formula; symmetry; case; method; remark; result; experimental value
tetragonal Ru2W2CN; I-4m2; -; TPSS; doubtful: it includes the strain energy of another functional's geometry; ΔEf 0.24 eV/atom; -
tetragonal ZrZnGa2; P4/mmm; -; HSE06 hybrid DFT; -; ΔEf -0.55 eV/atom; -
hexagonal MnSi2; P6422; -; MS-PBEl; -; net spin moment 0.33 μB per atom; -
Mg2PbSiAs4; I-4; -; LAK; -; electron effective mass m* 0.36 m_e; -
NaLiPd3O4; Imm2; -; HSE06 hybrid DFT; -; "ρ 6.371 g/cc; mean nearest-neighbour (NN) spacing 2.066 angstrom; cell length a 2.989 angstrom; b-axis length 5.397 angstrom; unit cell dimension c 13.35 angstrom; average bond length from Na to its 4 closest atoms 2.335 angstrom"; -
tetragonal HfZrMoRh; P4mm; -; mBEEF; -; "D(E) averaged from about 0.2 eV below to about 0.2 eV above EF 0.812 states/eV per atom; mean Fermi velocity ⟨vF⟩ 3.389 10⁵ m/s"; -
trigonal LiTlS; P3m1; shear strain of +3.38% between the [0001] and [1-100] directions; r2SCAN meta-GGA; -; "E(ε) − E(0) 0.248 meV atom⁻¹; shear stress τ 0.090 GPa"; -
tetragonal Li2CoSnS4; I-42m; -; PET-OMat-S (machine-learned potential); -; ΔEf -0.73 eV/atom; -
MgSeO4; I-4; -1.5% biaxial strain in the (001) plane; GGA-PBEsol; -; "min. optical phonon freq. at Γ (imag. as negative) 94.77 cm⁻¹; average high-frequency dielectric constant 2.215; mean long-wavelength refractive index 1.488; birefringence n∥ − n⊥ relative to the optic axis 0.011"; -
Li4Ge4AsP3; R3m; -; r2SCAN meta-GGA; -; V/N 19.3 Å^3/atom; -
YCoAl2; Cmcm; -; AM05; -; V/N 17.2 Å^3/atom; -
RbPS3; Immm; -; HSE06 hybrid DFT; -; "ρ 2.370 g/cc; mean nearest-neighbour (NN) spacing 2.324 angstrom; cell length a 7.110 angstrom; b-axis length 8.904 angstrom; unit cell dimension c 9.411 angstrom; average of the 10 shortest interatomic distances from the Rb site 3.680 angstrom"; a = 6.953 Å (single crystal, 223 K, single-crystal X-ray diffraction, on the paper's own axes)
SiGe; Imm2; -2.4% biaxial strain in the (001) plane; Tersoff (force field); -; min. optical phonon freq. at Γ (imag. as negative) 186.6 cm⁻¹; -
orthorhombic RuGa2; Fddd; at a pressure of 9 GPa; PBEsol+DMFT; -; calculated energy band gap 0.00 eV; RuGa2 (Fddd) at ambient pressure: optical gap = 0.85 eV (300 K, direct)
NbNiGe; P4/nmm; -; MACE-MPA-0 (machine-learned potential); -; Γ-point frequency of the computational cell's topmost phonon branch 301.5 cm⁻¹; -
RbK3Na2As2; P3m1; -; LC-ωPBE; without LO-TO splitting; highest optical phonon frequency at Γ 167 cm⁻¹; -
Ir2AlGa; Fm-3m; on the lattice of Ir2ZnGa; r2SCAN meta-GGA; -; "λ 0.168; electronic mean free path ℓ at 300 K 43.17 nm"; -
cubic Mg2GeO4; Fd-3m; +2% equibiaxial strain in (001); DFT-LDA; -; V/N 10.0 Å^3/atom; unstrained Mg2GeO4 (Fd-3m): volume = 10.01 Å³/atom (diffraction)
cubic RhSn2; Fm-3m; -; WC; -; "D(E) averaged from about 0.2 eV below to about 0.2 eV above EF 0.394 states/eV per atom; mean Fermi velocity ⟨vF⟩ 8.293 10⁵ m/s"; -
trigonal CaH2CdO2Cl2; P3m1; -; HSE06 hybrid DFT; -; electron effective mass m* 0.47 m_e; -
SnPbGe2; Pmc21; +1.6% biaxial strain in the (001) plane, other dimensions held; r2SCAN+rVV10; -; "D(E) averaged from about 0.2 eV below to about 0.2 eV above EF 0.070 states/eV per atom; E(ε) − E(0) 5.782 meV atom⁻¹; average of the two in-plane principal stresses (tension taken as positive) 1.887 GPa"; -
trigonal Lu3TeS2; P-3m1; -; r2SCAN meta-GGA; -; ΔEf -1.80 eV/atom; -
tetragonal ZrGeO4; I-4m2; -; GGA-PBEsol; -; ΔEf -2.50 eV/atom; -
tetragonal ScSnTe; P4/nmm; -; HSE06 hybrid DFT; -; D(E) averaged from about 0.2 eV below to about 0.2 eV above EF 0.346 states/eV per atom; -